Simulation summary

| Compound | Symmetry | Case | Theory | Remark | Result | observed |
|---|---|---|---|---|---|---|
| Mg2Zr3O8 | C2/m | - | r2SCAN | - | average of the 6 shortest interatomic distances from the Mg site 2.291 Å | - |
| orthorhombic CoPd₂ | Immm, no. 71 | (001) in-plane biaxial strain of +2.25%, no out-of-plane cell relaxation | r2SCAN | - | magnetic moment 0.92 μB/atom | - |
| GdCoPbSi2 | Aem2 | - | HSE06 | - | average volume per atom 18.7 Å³/atom | - |
| monoclinic Zr₂TiTe₆ | C2/m, no. 12 | - | r2SCAN+D3(BJ) | - | electronic density of states near the Fermi level (within about 0.2 eV) 0.299 states/eV per atom | - |
| cubic Fe₂MnPd | Fm-3m, no. 225 | pressure: 20 GPa | HSE06 | - | computed E_gap 0.00 eV | - |
| monoclinic Y₂InGaAl₃P₇ | Cm, no. 8 | - | PBEsol | - | average volume per atom 23.5 Å³/atom | - |
| monoclinic Na₂ScBiSe₂S₂ | P2/m, no. 10 | +1.5% (001) biaxial strain | HSE06 | - | lowest photon energy hν with α ≥ 10 μm⁻¹ 3.214 eV; optical reflectivity at a wavelength of 589 nm 23.12 %; index of refraction n for 589 nm light 2.852; imaginary refractive index (589 nm) 0.000; index of refraction n for 193 nm light 1.450; imaginary refractive index (193 nm) 2.090 | - |
| orthorhombic WCoFe₆ | Fmmm, no. 69 | - | HSE06 | doubtful: it relaxed to a cell whose proportions differ from the given one's by over 8% | electronic density of states near the Fermi level (within about 0.2 eV) 0.382 states/eV per atom; degree of spin polarisation around E_F -30.28 %; maximum site-projected spin moment 3.173 Bohr magnetons | - |
| monoclinic PbHgS₂ | P2₁/m, no. 11 | - | HSEsol | - | computed E_gap 1.09 eV | - |
| monoclinic C₁₃H₁₀N₄O₅ | C2, no. 5 | pressure: 2 GPa | HISS | - | computed E_gap 3.05 eV | - |
| monoclinic Zn₂HfZrN₄ | P2/m, no. 10 | - | r2SCAN | doubtful | m_h* (harmonic average over directions) 0.603 mₑ | - |
| orthorhombic Ni₆AgAl₂ | Fmmm, no. 69 | lattice fixed to that of Pd₆AgAl₂ | r2SCAN | - | electronic density of states near the Fermi level (within about 0.2 eV) 1.107 states/eV per atom | - |
| trigonal K₂TiN₂ | P-3m1, no. 164 | - | r2SCAN | - | ΔE_f -0.53 eV atom⁻¹ | - |
| orthorhombic MoFeIr₂ | Pmmm, no. 47 | - | LDA | not the ground state | electronic density of states near the Fermi level (within about 0.2 eV) 0.851 states/eV per atom; ⟨v_F⟩ 3.907 10⁵ m/s; degree of spin polarisation around E_F 5.08 %; maximum site-projected spin moment 2.244 Bohr magnetons | - |
| tetragonal RuNiAl₂ | P4/mmm, no. 123 | - | r2SCAN | - | ΔE_f -0.74 eV atom⁻¹ | - |
| YSc7N8 | R-3m | - | HSE06 | doubtful: it includes the strain energy of another functional's geometry | ΔE_f -2.07 eV atom⁻¹ | - |
| hexagonal RbKSc₂S₄ | P-6m2, no. 187 | - | DD-RSH-CAM | - | computed smallest valence-to-conduction band gap at the same k-point 4.348 eV | - |
| orthorhombic Ti₅Ru₆ | Immm, no. 71 | +2% (100) biaxial strain | r2SCAN | - | cell length a 4.201 Å; lattice constant b 6.195 Å; lattice parameter c 13.01 Å; theoretical density 8.296 g cm⁻³; mean nearest-neighbor separation 2.602 Å; distance from ruthenium to the closest atom in its first coordination shell 2.590 Å | - |
| Ag2CrSe2F | Pmmn | spins ferromagnetic | AM05 | - | electronic density of states near the Fermi level (within about 0.4 eV) 0.198 states/eV per atom; degree of spin polarisation around E_F 79.79 %; maximum site-projected spin moment 3.082 Bohr magnetons | - |
| PdSn | Pnma | -1.6% uniaxial strain along [010] | PBEsol | - | average volume per atom 19.0 Å³/atom | unstrained PdSn (Pnma): volume = 18.74 Å³/atom (diffraction) |
| Cd4ZnSe3STe | C2 | Imm2 order with 20% unlike pairs | HSE06 | - | computed E_gap 1.37 eV | - |
| W4Te7S | Pm | -0.75% biaxial strain in the (001) plane | rVV10 | - | electronic density of states near the Fermi level (within about 0.4 eV) 0.286 states/eV per atom; strain energy 1.337 meV atom⁻¹; mean biaxial stress (tension positive) -1.214 GPa | - |
| HfTi3O8 | Cm | +1% biaxial strain in the (100) plane | r2SCAN | - | longest Hf–neighbour distance in the first coordination sphere 2.118 Å; strain component in the direction normal to (100) -1.314 % | - |
| tetragonal Fe₉Co₂Mn | P4/mmm, no. 123 | - | PBEsol | - | electronic density of states near the Fermi level (within about 0.4 eV) 0.957 states/eV per atom; degree of spin polarisation around E_F 18.13 %; G_VRH 105.8 GPa; modulus of elasticity (Hill average) 274.1 GPa; C11 380.7 GPa; C12 106.2 GPa | - |
| InGaTe3 | Cmc21 | - | PET-OMat-S+D3(BJ) (machine-learned potential) | - | average volume per atom 31.7 Å³/atom | - |
| Sc4P3S | Cmmm | +1.6% biaxial strain in the (100) plane | PBEsol | - | average volume per atom 18.3 Å³/atom | - |
| orthorhombic Ba₂CoAuN₂ | Pmmm, no. 47 | - | HSE06 | - | average volume per atom 20.6 Å³/atom | - |
| CrP2 | P63/mmc | - | HSE06 | - | effective mass of electrons 0.61 mₑ | - |
| tetragonal CoPtCuAl₆ | P4mm, no. 99 | - | PBEsol+DMFT | - | maximum long-time d-shell magnetic moment in the paramagnetic phase 0.173 Bohr magnetons; largest equal-time local magnetic moment of any d shell 1.320 Bohr magnetons; quasiparticle mass enhancement factor m*/m_b 1.111 | - |
| monoclinic C₆H₅NO₃ | P2₁/m, no. 11 | pressure: 2 GPa | HSE06+D3 | - | longest C–neighbour distance in the first coordination sphere 1.491 Å; dilatation ΔV/V -10.15 % | - |
| cubic spinel CoFe₂O₄ | - | pressure: 6 GPa | r2SCAN | doubtful: two programs disagree under PBEsol | magnetic moment 1.86 μB/atom | CoFe2O4 (inverse spinel, Fd-3m) at ambient pressure: saturation moment per atom = 0.529 μB (extrapolated to 0 K) |
| Ba4PtLi | C2/m | - | HSE06 | - | electronic density of states near the Fermi level (within about 0.2 eV) 0.692 states/eV per atom | - |